Computed values

When cubic BZO (#221) (uniaxially strained by +0.8% along [111]) is calculated with r2SCAN, the calculated band gap is 3.8 eV. In experiments on unstrained BaZrO3 (cubic perovskite, Pm-3m), the band gap is 4.74 eV (UV-visible transmittance).